| crystal | space group | system | experimental value | method | calculated bandgap [eV] |
|---|---|---|---|---|---|
| VMn2 | No. 139 | - | - | HSE12+SOC | 0.0 |
| AlRhF6 | No. 148 | uniaxial strain ε = -3% along [1-100] | - | DFT-r2SCAN | 2.5 |
| LiC2HO2 | No. 2 | - | - | r²SCAN+D3(BJ) | 3.6 |
| ZrRh2Li | P4/mmm | - | - | DFT-HSE06 | 0.0 |
| Ga3P2Sb | Cm | - | Ga3P2Sb (alloy, F-43m): band gap = 1.7 eV (film, spectroscopic ellipsometry) | DFT-HSE06 | 0.6 |
| rock-salt ZnS | Fm-3m | - | ZnS (sphalerite, F-43m): band gap = 3.7 eV (0 K) | DFT-HSE06 | 0.7 |
| AuSn2 | No. 166 | +1.5% [11-20]/[0001] shear strain | unstrained AuSn2 (Pbca): band gap = 0 eV (a metal, no gap) | DFT-HSE06 | 0.0 |
| Mg2STe | R3m | - | - | evGW0@r²SCAN | 3.2 |
| Pb2CdS2Se | P3m1 | - | - | DFT-HSE06 | 1.2 |
| Hf2Zr4Ga3O3 | P1 | - | - | DFT (LDA) | 0.0 |
| Ba2Al2O5 | I-42m | - | - | DFT-HSE06 | 4.4 |
| LiYSe2 | No. 123 | - | - | DFT-HSE06 | 1.0 |